Calculated properties

crystal, space group, case, theory, remark, result, lab value
La2FeAlO6, R-3, -, MACE-MPA-0 (machine-learned potential), not the ground state; without LO-TO splitting, highest zone-center phonon 585 cm⁻¹, -
IrAuAg2, No. 25, -, GGA-PBE, -, lattice constant a 2.833 Å; lattice constant b 4.806 Å; lattice constant c 4.945 Å, -
AuAg3, No. 194, "gallium substituting for gold, 1 in every 6 substituted", GGA-PBEsol, doubtful, substitution energy 0.02 eV, -
Th, Fm-3m, "(110) surface, 8.8 Å film", WC, doubtful: it includes the strain energy of another functional's geometry, surface energy 1.39 J/m², -
TaRu3, No. 221, -, GGA-PBEsol, -, volume 14.3 Å³ per atom, -
W5Mo2C7, No. 8, "neutral vacancy on the tungsten sublattice (site 4 of 5), calculated in a cell of 42 atoms", r²SCAN, -, mean outward shift of the defect site's first shell of neighbours 0.122 Å; largest shift of a host atom 0.152 Å, -
FeGa (110), No. 221, 10.2 Å slab, LDA, doubtful: it includes the strain energy of another functional's geometry, surface energy 2.13 J/m², -
YGaAlN3, No. 8, -, GGA-PBE, -, lattice constant a 5.858 Å; lattice constant b 10.26 Å; lattice constant c 5.228 Å, -
CdZn3O4, No. 6, -, mBJ, -, calculated band gap 2.08 eV, "CdZn3O4 (alloy, P63mc): band gap 2.46 eV (film, near-band-edge luminescence)"
TlGaSeTe, No. 164, "sheet, 3 monolayers", PBE+D3(BJ), -, mean distance to the nearest neighbour 2.664 Å; height between the outermost atoms 21.96 Å; mean spacing of the layers 8.317 Å, -
1T-NbS2, -, "neutral vacancy on the sulfur sublattice, biaxially strained by +1% in the (0001) plane, cell of 27 atoms", GGA-PBE, -, density of states within about 0.4 eV of the Fermi level 0.432 states/eV per atom, -
TaNbC2 (11-20), No. 187, 4.5 Å slab, GGA-PBE, -, density of states within about 0.2 eV of the Fermi level 0.596 states/eV per atom, -